DFT results

- InGa$_2$N$_2$As (I-4m2): DFT (PBE) atomic volume 16.8 Å3/atom
- Pb2BiTaO6 (Amm2): HSE06@PBE calculated bandgap energy 2.37 eV
- nickel germanate (Fd-3m), biaxial ε$_∥$ = +1.6%, (001) plane: DFT (PBEsol) (remark: doubtful) CBM effective mass 0.69 m_0
- PdNiGe$_2$ (P2$_1$/m), uniaxial strain ∥ [010]: -2.25%, transverse dimensions constant: DFT (PBE) calculated bandgap energy 0.00 eV
- alpha-quartz GeO2 (P3221): DFT (PBE) atomic volume 14.4 Å3/atom [measured: volume = 13.54 Å³/atom (298 K, diffraction)]
- ScVSiGe (Pmc21), -1.6% biaxial strain in the (100) plane: PET-MAD-S 1.6 (machine-learned potential) elastic strain energy 5.839 meV atom⁻¹, mean biaxial stress (tension positive) -3.749 GPa
- WMo3Te8 (Imm2), +0.75% uniaxial strain along [001]: rVV10 atomic volume 26.7 Å3/atom
- InSn$_2$N (P6$_3$/mmc): MACE-MPA-0 (machine-learned potential) atomic volume 21.8 Å3/atom
- GeZr$_2$O$_6$ (Immm): DFT (PBE) lowest zone-center optical phonon frequency (negative if imaginary) -294.9 cm-1
- InGa$_3$Al$_2$N$_6$ (P3m1): WC calculated E$_g$ (direct) 0.933 eV
- IGZO (R3m), biaxial ε$_∥$ = +0.75%, (0001) plane: HSE03 calculated bandgap energy 2.55 eV [measured: unstrained InGaZnO4 (R-3m): band gap = 3.5 eV (single crystal)]
- W$_2$TaSi$_6$ (C2/m): DFT (PBEsol) formation energy per atom -0.42 eV per atom
- ordered AlP$_{0.5}$As$_{0.5}$ (Cm): HSE06 hybrid DFT calculated E$_g$ (direct) 2.569 eV
- NaY3S3TeSe (P-6): DFT (PBE) (remark: doubtful: it includes the strain energy of another functional's geometry) formation energy per atom -1.41 eV per atom
- CsCl-type AgZn, ε_[111] = +2%, uniaxial: PET-OMat-S (machine-learned potential) elastic strain energy 2.443 meV atom⁻¹, uniaxial stress σ (positive in tension) 2.336 GPa
- Rb$_4$SeS$_4$ (P-43m): MACE-MPA-0 (machine-learned potential) G$_H$ 7.01 GPa, Young's modulus (Voigt–Reuss–Hill average) 17.93 GPa, single-crystal elastic constant C11 26.47 GPa, single-crystal elastic constant C12 6.93 GPa, single-crystal elastic constant C44 5.61 GPa
- ordered WS$_{1.25}$Se$_{0.75}$ (Cm), ε_[001] = +0.5%, uniaxial: PBE+D3(BJ) (remark: doubtful) CBM effective mass 0.51 m_0
- Ba2ZrTiO6 (P4/mmm), at 4 GPa: DFT (PBEsol) (remark: doubtful) hole effective mass (harmonic mean over directions) 1.157 m_0
- TaNbRu2 (P4mm), +4.5% biaxial strain in the (110) plane: r2SCAN meta-GGA strain along the (110) plane normal -5.126 %
- TlReS$_4$ (I4$_1$/amd), at a pressure of 1 GPa: HSE06@PBE calculated bandgap energy 1.36 eV
- GeSi2 (C2/m), -3% uniaxial strain along [100]: Tersoff (force field) atomic volume 20.5 Å3/atom
- MnPtAs (P-62m), non-spin-polarized: DFT-LDA calculated bandgap energy 0.00 eV
- SiC$_3$ (R3m), biaxial ε$_∥$ = -0.75%, (0001) plane: GFN1-xTB (tight binding) elastic strain energy 1.755 meV atom⁻¹, mean biaxial stress (tension positive) -4.585 GPa
- bismuth scandate (R3c): DFT (PBE) calculated bandgap energy 3.11 eV
- 4H diamond (carbon): CHGNet 0.3.0 (machine-learned potential) single-crystal elastic constant C44 186.3 GPa, Poisson's ratio (Voigt–Reuss–Hill average) 0.235, calculated Vickers hardness (empirical relation) 33.14 GPa, polycrystalline longitudinal elastic wave velocity v$_l$ 13.47 km s⁻¹, S-wave velocity of the polycrystalline material 7.928 km s⁻¹, Debye temperature derived from elastic moduli 1463 K [measured: C (diamond, 3-layer polytype, Fd-3m): Debye temperature = 1860 K (calorimetric, fitted where Cm = half of 3R); C (diamond, Fd-3m): Poisson's ratio = 0.07 (indenter), longitudinal speed of sound = 18000 m/s (average value), transverse speed of sound = 12.8 km/s; C (phase not stated): Vickers hardness = 8000 kgf/mm²]
- ordered MgZr$_{0.5}$Ti$_{0.5}$O$_3$ (P4/mmm): PW91 calculated bandgap energy 0.70 eV
- lanthanum copper oxysulfide (P4/nmm), biaxial ε$_∥$ = +1%, (110) plane: DFT (PBE) length of lattice vector a 4.000 Å, lattice parameter c 8.640 Å, mass density 6.019 g/cm^3, average nearest-neighbor distance 2.399 Å, minimum first-shell distance around Cu 2.429 Å, largest Cu–ligand distance in the first coordination shell 2.429 Å [measured: unstrained LaCuOS (P4/nmm): a = 3.999, c = 8.53 Å (X-ray diffraction), density = 6.14 g/cm³ (measured density)]
- Ba$_3$EuSi$_8$ (Cmmm): DFT (PBEsol) atomic volume 23.4 Å3/atom
- ordered Mo$_{0.75}$W$_{0.25}$S$_2$ (Pmm2): PBE+D3(BJ) length of lattice vector a 3.150 Å, lattice parameter b 12.09 Å, lattice parameter c 5.456 Å, mass density 5.822 g/cm^3, average nearest-neighbor distance 2.400 Å, minimum first-shell distance around Mo 2.399 Å
- SmHfSi (I4/mmm): r2SCAN meta-GGA electronic DOS in a window of about ±0.2 eV centered on the Fermi energy 1.681 states/eV per atom, spin polarization P close to the Fermi level 74.29 %, maximum spin magnetic moment on a single atom 5.671 Bohr magnetons
- Sc$_2$ZrAs$_2$Se$_2$ (Pmmm), biaxial ε$_∥$ = +1.5%, (010) plane: DFT (PBEsol) largest Se–ligand distance in the first coordination shell 2.723 Å, strain along the (010) plane normal -0.390 %
- Ti$_3$VO$_8$ (C222): DFT (PBEsol) maximum spin magnetic moment on a single atom 0.841 Bohr magnetons